First-principles data

1. CdMg2S3 in I-4m2, No. 119: HSE03 calculated lowest direct band-gap energy E_dir 3.354 eV
2. TiHg in P4/mmm: r2SCAN lattice parameter along the a axis 2.996 angstrom, unit-cell edge length c 4.136 angstrom, ρ_calc 11.11 g cm⁻³, nearest-neighbor distance averaged over all atoms 2.961 angstrom, average bond length from Hg to its 12 closest atoms 2.972 angstrom; vs observed: a = 3.009, c = 4.041 Å (AuCu (L1_0) type)
3. Cd2GeS4 in I-42m: HSE06 calculated lowest direct band-gap energy E_dir 3.168 eV, directional harmonic mean hole mass ⟨1/mh*⟩⁻¹ 0.837 m0
4. 1T-PdSe2, -1% [0001] uniaxial strain: LDA (remark: without LO-TO splitting) highest optical phonon frequency at Γ 232 cm⁻¹; vs observed: unstrained PdSe2 (orthorhombic puckered pentagonal layered, Pbca): highest zone-centre phonon = 271.5 cm⁻¹ (300 K, Raman)